GGA-PBEsol run on NbPd3 (No. 59) finished: mean atomic volume = 15.0 Å³/atom [measured: NbPd3 (I4/mmm): volume = 14.90 Å³/atom (diffraction)]
HSE06+D3 run on SnSeS (No. 164), superlattice with 2/2 periodicity finished: computed band-gap energy = 1.38 eV [measured: SnSeS (alloy, P-3m1): band gap = 1.59 eV (nanostructure, diffuse reflectance)]
EAM (force field) run on Mo6AlPt (No. 115), superlattice with 2/2 periodicity finished: K0 = 231 GPa
MACE-MPA-0 (machine-learned potential) run on CaNiPdGeSi (No. 28), superlattice with 2/2 periodicity finished: K0 = 93 GPa
DFT-LDA run on Ni2AlB2 (No. 65) finished: electronic DOS in a window of about ±0.4 eV centered on the Fermi energy = 0.264 states/eV per atom
AM05 run on Ba4CuAuAs2 (No. 129), superlattice with 2/2 periodicity finished: directional harmonic mean hole mass ⟨1/mh*⟩⁻¹ = 0.330 m₀
DFT-LDA run on AgHfZrPd (P4mm) (remark: doubtful: it includes the strain energy of another functional's geometry) finished: formation energy from the elements = -0.41 eV per atom
PET-OMat-S (machine-learned potential) run on Al2Ga2N2PAs (No. 38), superlattice with 1/1 periodicity finished: mean atomic volume = 16.0 Å³/atom